DFT results

tetragonal Sr₂AlNbO₆ (P4/mmm, No. 123) | HSE06 | theoretical smallest direct gap: 2.378 eV
TiS₂, atomically thin sheet | GFN1-xTB (tight binding) | theoretical smallest direct gap: 0.509 eV
Ga2AlN3 (P3m1), at 3 GPa | PBEsol+D3 | theoretical smallest direct gap: 2.522 eV; vs experimental value: Ga2AlN3 (alloy, P63mc): band gap 4.09 eV (film, photoluminescence peak)
cubic PbSe (F4̄3m, No. 216) | GW (G0W0@PBE) | theoretical smallest direct gap: 1.653 eV; vs experimental value: PbSe (rocksalt, Fm-3m): smallest direct gap 0.29 eV (300 K)